{"formula": "V2FeB2", "sg": "Pmc21", "xc": "GGA-PBE", "largest on-site spin moment [μB]": 1.520}
{"formula": "Rb2MnOF4", "sg": "Cmcm", "xc": "r²SCAN", "largest on-site spin moment [μB]": 2.610}
{"formula": "BaLuMn2O5", "sg": "P4/nmm, No. 129", "xc": "PBE+U", "largest on-site spin moment [μB]": 4.380}
{"formula": "V2NiB", "sg": "I-4", "xc": "GGA-PBE", "largest on-site spin moment [μB]": 0.010}
{"formula": "PdNiAg2", "sg": "Pmmm, No. 47", "xc": "GGA-PBEsol", "largest on-site spin moment [μB]": 0.423}
{"formula": "CuSeO4", "sg": "Cmcm, No. 63", "case": "[100] axis strained uniaxially by +1.5%", "measured": "CuSeO4 (Pnma): ordered moment = 0.9 μB (for Cu, give or take 0.1, at 7.2 K, by neutron diffraction, on a powder)", "xc": "PBEsol+U", "largest on-site spin moment [μB]": 0.738}
{"formula": "LiFeMo2O8", "sg": "P-1, No. 2", "measured": "ordered moment = 4.23 μB (for Fe, 1.5 K, neutron powder diffraction)", "xc": "PBE+U", "largest on-site spin moment [μB]": 4.320}
{"formula": "MnZnS2", "sg": "Cm, No. 8", "case": "+2% equibiaxial strain in (010), other strain components zero", "xc": "HSE", "largest on-site spin moment [μB]": 4.386}
{"formula": "CoH", "sg": "Fm-3m", "measured": "ordered moment = 1.3 μB (powder, for Co)", "xc": "HSE", "largest on-site spin moment [μB]": 1.611}
{"formula": "Mn2SSe", "sg": "C222, No. 21", "case": "[001]–[100] shear strain: +1.12%", "xc": "GGA-PBEsol", "largest on-site spin moment [μB]": 3.935}
{"formula": "Mn2Au3Ni3", "sg": "P-4m2, No. 115", "xc": "DFT-LDA", "largest on-site spin moment [μB]": 3.625}
{"formula": "BiNiO3", "sg": "R3c, No. 161", "case": "biaxially strained by +4.5% in the (11-20) plane", "measured": "unstrained BiNiO3 (P-1): ordered moment = 1.76 μB (for Ni, 5 K, neutron powder diffraction)", "xc": "GGA-PBE", "largest on-site spin moment [μB]": 0.645, "E(ε) − E(0) [meV atom⁻¹]": 22.29, "mean in-plane normal stress in the tension-positive convention [GPa]": 6.530}